Task: estimate the GGA-PBEsol result for TiTaSi4 (001) (#13) (8.3 Å film).
Answer: density of states within about 0.2 eV of the Fermi energy 0.531 states/eV per atom

Q: What does GGA-PBEsol give for a (110) thin film of MgIn (about 9 Å thick ({100} on the underlying cubic axes), with Cd for the outermost In)?
A: The density of states within about 0.2 eV of the Fermi energy is 0.496 states/eV per atom.

Q: What does LDA give for Heusler MnNi2Al (110) (6.1 Å film)?
A: The density of states within about 0.2 eV of the Fermi energy is 0.638 states/eV per atom, the spin polarization near the Fermi level is -18.15 % and the largest local spin magnetic moment μ_spin is 3.649 μB.

Q: What does GGA-PBEsol give for rutile-type RuO2 (100) (8.9 Å film)?
A: The density of states within about 0.2 eV of the Fermi energy is 0.550 states/eV per atom.

Task: estimate the r²SCAN result for a sheet of Sn2WCrS8 (Pmm2) (2 layers).
Answer: density of states within about 0.2 eV of the Fermi energy 0.396 states/eV per atom

Q: What does LDA give for Fe (110) (#225) (6.0 Å film) (remark: doubtful)?
A: The density of states within about 0.2 eV of the Fermi energy is 1.961 states/eV per atom.

Q: What does LDA give for MgAg2 (001) (#71) (13.3 Å film)?
A: The density of states within about 0.2 eV of the Fermi energy is 0.291 states/eV per atom.

Q: What does GGA-PBE give for CrCS (100) (#31) (7.2 Å film) (remark: doubtful)?
A: The density of states within about 0.2 eV of the Fermi energy is 0.461 states/eV per atom.

Q: What does GGA-PBEsol give for anti-CdI2-type Ta2C (10-10) (13.4 Å film)?
A: The density of states within about 0.2 eV of the Fermi energy is 0.638 states/eV per atom.

Q: What does GGA-PBEsol give for hcp Cu (P63/mmc)?
A: The density of states within about 0.2 eV of the Fermi energy is 0.322 states/eV per atom and the average vF is 9.676 10⁵ m/s.

Task: estimate the r²SCAN result for TiSi2-type TiGe2 (001) (6.5 Å film).
Answer: density of states within about 0.2 eV of the Fermi energy 0.988 states/eV per atom

Task: estimate the GGA-PBEsol result for a (001) thin film of NbC (about 9 Å thick).
Answer: density of states within about 0.2 eV of the Fermi energy 0.404 states/eV per atom

Q: What does LDA give for the (100) surface of PdZnAl4 (I422) (9.3 Å film) (remark: doubtful)?
A: The density of states within about 0.2 eV of the Fermi energy is 0.342 states/eV per atom.

Q: What does GGA-PBEsol give for TiNbRu2 (#123)?
A: The density of states within about 0.2 eV of the Fermi energy is 0.753 states/eV per atom and the average vF is 3.534 10⁵ m/s.

Q: What does r²SCAN give for the (100) surface of D023 HfAl3 (I4/mmm) (3.9 Å film)?
A: The density of states within about 0.2 eV of the Fermi energy is 0.492 states/eV per atom.

Task: estimate the rev-vdW-DF2 result for a sheet of NbWS4 (Pmma) (2 layers).
Answer: density of states within about 0.2 eV of the Fermi energy 0.493 states/eV per atom

Task: estimate the LDA result for a nanosheet of TiS2 (#194) (3 layers).
Answer: density of states within about 0.2 eV of the Fermi energy 0.328 states/eV per atom

Task: estimate the GGA-PBE result for Mo (110) (20.1 Å film).
Answer: density of states within about 0.2 eV of the Fermi energy 0.769 states/eV per atom

Q: What does GGA-PBEsol give for FeB-type TiSi (100) (#62) (6.5 Å film) (remark: doubtful)?
A: The density of states within about 0.2 eV of the Fermi energy is 0.552 states/eV per atom.

Task: estimate the GGA-PBEsol result for CaBAs (010) (#12) (5.3 Å film) (remark: doubtful).
Answer: density of states within about 0.2 eV of the Fermi energy 0.378 states/eV per atom

Q: What does GGA-PBE give for Si2CGe (#31)?
A: The density of states within about 0.2 eV of the Fermi energy is 0.132 states/eV per atom.

Q: What does GGA-PBEsol give for rock-salt GdN?
A: The density of states within about 0.2 eV of the Fermi energy is 0.059 states/eV per atom, the spin polarization near the Fermi level is 72.41 % and the largest local spin magnetic moment μ_spin is 6.810 μB.
Measurements on GdN (Fm-3m) find an ordered moment of 7 μB (film, 79.4 nm, for Gd, SQUID saturation magnetisation).

Task: estimate the GGA-PBE result for B1 ZrN (001) (11.4 Å film).
Answer: density of states within about 0.2 eV of the Fermi energy 0.332 states/eV per atom

Q: What does GGA-PBE give for Fe5Ni (11-20) (#166) (5.8 Å film)?
A: The density of states within about 0.2 eV of the Fermi energy is 0.997 states/eV per atom, the spin polarization near the Fermi level is -48.57 % and the largest local spin magnetic moment μ_spin is 2.767 μB.